Simulation summary

monoclinic Al3ZnTiZr3 (Pm, no. 6) was studied in DFT (PBE), where its ρ_calc equals 5.277 g/cc, its nearest-neighbor distance averaged over all atoms equals 2.884 Å, its lattice parameter a equals 5.988 Å, its b-axis lattice constant equals 3.005 Å, its lattice constant c equals 8.183 Å and its interaxial angle β in the conventional cell equals 90.15 °. Within GFN1-xTB (tight binding), monoclinic Ni3PdSi4 (Pm, no. 6) ((001) biaxial strain, ε = +3%) (remark: doubtful: it relaxed to a cell whose proportions differ from the given one's by over 8%) is found to have an energy difference ΔE with respect to the unstrained lattice of 9.882 meV atom⁻¹ and an average in-plane normal stress (+ tensile, − compressive) of 3.464 GPa. tetragonal Sr2RbCsI6 (P4/mmm, no. 123) (pressurized to 1 GPa) was studied in DFT (PBEsol), where its relative change in volume ΔV/V0 equals -5.680 %. rhombohedral GaIn3S6 (R3, no. 146) was studied in DFT (PBE), where its formation enthalpy equals -0.50 eV/atom. Within DFT (PBEsol), cubic RuAl (Pm-3m, no. 221) (at the lattice parameters of AlNi) is found to have a calculated electronic band gap of 0.00 eV. When unstrained RuAl (Pm-3m) is measured, the band gap is 0 eV (metallic, no gap). Within DFT-LDA, orthorhombic AlGaN2 (Pna21, no. 33) (remark: doubtful: it includes the strain energy of another functional's geometry) is found to have a formation enthalpy of -1.20 eV/atom. Within r2SCAN meta-GGA, monoclinic GeSi7 (Pm, no. 6) (+2.4% axial strain along [001] at fixed cross-section) is found to have an energy difference ΔE with respect to the unstrained lattice of 6.886 meV atom⁻¹ and an applied uniaxial stress (σ > 0 for tension) of 4.477 GPa. monoclinic WZrSi4 (P2, no. 3) was studied in r2SCAN meta-GGA, where its cell volume per atom equals 14.8 A^3/atom. Within DFT (PBEsol), triclinic SnGe2SiO8 (P-1, no. 2) is found to have a calculated electronic band gap of 1.80 eV. Within DFT (PBE), cesium silver bismuth chloride double perovskite is found to have a directional harmonic mean hole mass ⟨1/mh*⟩⁻¹ of 0.464 mₑ. monoclinic PbGeSi10 (Cm, no. 8) was studied in MACE-MPA-0 (machine-learned potential) (remark: without LO-TO splitting), where its ω_max(Γ) equals 440 cm^-1. FeCoB2 (Pmc21) (-3.6% biaxial strain in the (001) plane, other dimensions held) was studied in DFT (PBEsol), where its nearest-neighbor distance averaged over all atoms equals 1.893 Å, its shortest Fe–X distance (X in the first shell) equals 2.008 Å and its maximum first-shell bond length around iron equals 2.087 Å.